Calculated properties

| Compound | Space group | Method | Remark | Result | lab value |
|---|---|---|---|---|---|
| Co3Ti2Si | P-3m1 | PET-OMat-S (machine-learned potential) | - | frequency of the lowest Γ-point optical mode (negative values denote imaginary frequencies) 150.9 cm-1 | - |
| Ru6HfGe4 | P-6m2 | PET-OMat-S (machine-learned potential) | - | G_VRH 67.65 GPa; Young's modulus (Voigt–Reuss–Hill average) 182.8 GPa; C11 285.2 GPa; C12 167.2 GPa; C13 169.1 GPa; C33 264.5 GPa | - |
| Au2HgSiSe3Te | Cm | WC | doubtful: it includes the strain energy of another functional's geometry | formation energy per atom -0.1 eV/atom | - |
| CuZnGa2 | Cmcm | DFT-PBEsol | - | Debye temperature from elastic constants 249.9 K | - |
| HfSiO4 | Cmmm | MACE-MPA-0 (machine-learned potential) | - | cell volume per atom 10 A^3/atom | HfSiO4 (I41/amd): volume 10.73 Å³/atom (diffraction) |
| PAsTe3 | P21/m | DFT-PBEsol | - | cell volume per atom 27 A^3/atom | - |
| Sc2ZnAl | P4/mmm | DFT-HSE06 | - | formation energy per atom -0.5 eV/atom | - |
| LuPtSi | I4_1md | DFT-r2SCAN | - | formation energy per atom -1.2 eV/atom | - |
| Ba4P2S | Fd-3m | DFT-r2SCAN | - | G_VRH 6.32 GPa; Young's modulus (Voigt–Reuss–Hill average) 17.70 GPa; C11 33.47 GPa; C12 27.51 GPa; C44 10.39 GPa | - |
| ordered InTe0.5Se0.5 | P-6m2 | PET-OMat-S+D3(BJ) (machine-learned potential) | - | cell volume per atom 32 A^3/atom | - |
| C15 uranium dialuminide | - | BEEF-vdW | - | magnetization M 1.0 μB per atom | - |
| ReSSe | Cm | r²SCAN+D3(BJ) | - | density of electronic states g(E) within roughly 0.2 eV on either side of the Fermi level 0.357 states/eV per atom | - |